DFT results

Calculations on NbSn₂PtSe₈ (space group P2/m, no. 10) with HSE12s yield a calculated energy band gap of 0.0 eV. With r2SCAN+rVV10, we obtain for Au₃InSb (space group P6̄m2, no. 187) a V/N of 22 Å³/atom. When BaS3 (P-421m) is measured, the band gap is 2.51 eV (nanostructure, diffuse reflectance). With r2SCAN, we obtain for barium trisulfide (space group Aea2, no. 41) a calculated energy band gap of 1.4 eV. With MACE-MPA-0 (machine-learned potential), we obtain for Na2TlInBr4 (space group P2/m) a compression modulus of 17 GPa. With LDA, we obtain for Sc4Ti4Si3Ge (space group I4mm) a calculated energy band gap of 0.0 eV. Calculations on HfSn3SSe7 (space group P3m1) (-1.2% biaxial strain in the (0001) plane) with r2SCAN+D3(BJ) yield a calculated energy band gap of 0.7 eV. With HSE06, we obtain for RbMgAuSe₂ (space group P2/c, no. 13) a calculated energy band gap of 3.0 eV. Calculations on In₃NAs₂ (space group P3m1, no. 156) with PET-OMat-S (machine-learned potential) yield a V/N of 25 Å³/atom. Calculations on Hf5Zr3O4 (space group Cm) with r2SCAN yield a mean nearest-neighbour (NN) distance of zirconium for a coordination number of 3 of 2.288 Å and a mean nearest-neighbour (NN) distance of hafnium for a coordination number of 3 of 2.273 Å. With PBEsol, we obtain for Li2BiSbTe4 (space group P2/m) a compression modulus of 35 GPa. Calculations on Ir₅Si (space group Cmmm, no. 65) (on the lattice of Co5Si) with r2SCAN yield a density of states N(E) averaged over approximately EF ± 0.2 eV of 0.531 states/eV per atom. With LDA, we obtain for Cs2CaTe2 (space group Ibam) a V/N of 46 Å³/atom.